## IrLi<sub>2</sub>O<sub>6</sub>Os in R-3, -3% isotropic strain within the (0001) plane
PBE results
lattice constant a: 4.974 Å
lattice constant c: 13.68 Å
density: 8.369 g/cm³
mean distance to the nearest neighbour: 1.891 Å
shortest distance from Os to its first shell of neighbours: 1.928 Å
longest distance from Os to its first shell of neighbours: 1.928 Å

## Mg<sub>6</sub>SSe<sub>4</sub>Te in P3m1
PBE results
remark: without LO-TO splitting
highest zone-center phonon: 358 cm-1

## InLiOTe in Pmm2
PBEsol results
density of states within about 0.2 eV of the Fermi level: 0.264 states/eV per atom
mean Fermi velocity: 4.537 10⁵ m/s
shear modulus (Hill average): 9.95 GPa
Young's modulus (Hill average): 27.32 GPa
Poisson's ratio (Hill average): 0.373
longitudinal speed of sound in a polycrystal: 3.078 km/s

## AsGa<sub>3</sub>P<sub>2</sub> in P3m1, at the lattice parameters of In<sub>3</sub>P<sub>2</sub>As
PET-OMAD-S (machine-learned potential) results
elastic constant C44: 30.31 GPa
Poisson's ratio (Hill average): 0.019
longitudinal speed of sound in a polycrystal: 4.240 km/s
transverse speed of sound in a polycrystal: 2.969 km/s
elastic Debye temperature: 322.6 K

## silver subfluoride (Ag<sub>2</sub>F) in P-3m1
PBE+SOC results
remark: without LO-TO splitting
highest zone-center phonon: 253 cm-1

## GaNW<sub>3</sub> in Pm-3m, at the lattice parameters of Cr<sub>3</sub>GaN
PBE results
density of states within about 0.2 eV of the Fermi level: 0.379 states/eV per atom

## Pb<sub>4</sub>SeTe<sub>5</sub>Zn<sub>2</sub> in Pm, +1% [100] uniaxial strain, lateral dimensions fixed
PBE results
computed band gap: 0.61 eV

## O<sub>6</sub>PbSr<sub>2</sub>Ti in P4/mmm
SevenNet-0 (machine-learned potential) results
shear modulus (Hill average): 72.81 GPa
Young's modulus (Hill average): 184.2 GPa
energy relative to the P4mm structure: 36.02 meV/atom

## NbO<sub>6</sub>Sr<sub>2</sub>Ti in P4/mmm, 2 GPa
PBEsol results
computed band gap: 0.00 eV

## Ba<sub>3</sub>HfO<sub>9</sub>Zr<sub>2</sub> in Cmmm, at the lattice parameters of Pb<sub>3</sub>HfZr<sub>2</sub>O<sub>9</sub>
PBEsol results
mean distance to the nearest neighbour: 2.235 Å
mean distance from the Ba site to its first shell of neighbours: 2.922 Å

## GeSi3O8 in C2
PBEsol results
formation energy: -2.55 eV/atom

## TiPtSi in Pnma, +2% biaxial strain in the (001) plane
MACE-MPA-0 (machine-learned potential) results
volume: 15.4 Å³/atom

## S<sub>2</sub>Se<sub>2</sub>VZr in P-3m1
PBEsol results
density of states within about 0.2 eV of the Fermi level: 0.423 states/eV per atom
spin polarisation near the Fermi level: 60.47 %
largest spin moment on one atom: 1.144 μB

## AlInO<sub>5</sub>Zn<sub>2</sub> in P6<sub>3</sub>/mmc, +2% isotropic strain within the (0001) plane
HSE06@PBE results
computed smallest direct gap: 3.439 eV

## indium bismuthide in P4/nmm, uniaxial strain ε = -1.2% along [001]
r2SCAN+D3(BJ) results
remark: doubtful
density of states within about 0.2 eV of the Fermi level: 0.268 states/eV per atom

## WC-type NbN in P-6m2, +2.4% biaxial strain in the (10-10) plane
LDA results
computed band gap: 0.00 eV
measured: unstrained NbN (phase not stated): band gap = 0 eV (a metal, no gap)

## wurtzite boron nitride
MS2 results
volume: 5.8 Å³/atom
measured: BN (F-43m): volume = 5.91 Å³/atom (diffraction)

## O<sub>2</sub>Sc<sub>2</sub>Te in I4/mmm
PBEsol results
volume: 15.8 Å³/atom

## Hf<sub>3</sub>S<sub>8</sub>V in P-3m1
MS2 results
remark: doubtful: the run may have ended in a false, metastable or unconverged electronic or spin state
largest spin moment on one atom: 1.326 μB

## B<sub>2</sub>Hg<sub>4</sub>MnO<sub>6</sub> in Pnnm
PBE+U results
lattice constant a: 10.94 Å
lattice constant b: 11.70 Å
lattice constant c: 3.285 Å

## Ti2Ru4RhAl3 in P4mm
PBE results
remark: doubtful: it includes the strain energy of another functional's geometry
formation energy: -0.78 eV/atom

## CuAl in P-6m2, -1.5% uniaxial strain along [0001]
PBE results
mean transverse strain: 0.429 %

## As<sub>3</sub>Cs<sub>5</sub>Sr<sub>2</sub> in I4/mmm, +1.5% isotropic strain within the (100) plane
PET-MAD-S 1.6 (machine-learned potential) results
volume: 42.9 Å³/atom

## CuNi in P-6m2, 5 GPa
PBE results
mean Fermi velocity: 3.413 10⁵ m/s

## AuCl<sub>2</sub>Li in R-3m
PBE+D3 results
hole mass (harmonic mean over directions): 1.037 m_e

## Se<sub>5</sub>TaV in I4mm, 4 GPa
PBEsol results
density of states within about 0.2 eV of the Fermi level: 0.612 states/eV per atom

## tetrataenite (FeNi), initial space group P4/mmm
PBE results
density of states within about 0.2 eV of the Fermi level: 0.636 states/eV per atom
mean Fermi velocity: 4.658 10⁵ m/s
spin polarisation near the Fermi level: -45.50 %
largest spin moment on one atom: 2.631 μB
energy relative to the CuPt type structure: -68.03 meV/atom
measured: FeNi (alloy, Fm-3m): ordered moment = 2.6 μB (for Fe, neutron diffuse scattering)

## GeSi<sub>3</sub>TaTi in C222
r2SCAN+rVV10 results
volume: 14.6 Å³/atom

## O<sub>4</sub>Sc<sub>2</sub>Zn spinel
SevenNet-l3i5 (machine-learned potential) results
longitudinal speed of sound in a polycrystal: 7.411 km/s
transverse speed of sound in a polycrystal: 3.980 km/s
elastic Debye temperature: 574.9 K

## LiMg<sub>2</sub> in P-3m1, uniaxial strain ε = +0.75% along [11-20]
MEAM (force field) results
uniaxial stress, positive in tension: 0.256 GPa

## Ge<sub>3</sub>N<sub>16</sub>Si<sub>6</sub>Sn<sub>3</sub> in P1, -2.25% isotropic strain within the (010) plane
HSE06@PBE results
computed band gap: 4.17 eV

## O<sub>5</sub>Sc<sub>2</sub>Zn<sub>2</sub> in P6<sub>3</sub>/mmc
MACE-MPA-0 (machine-learned potential) results
volume: 12.6 Å³/atom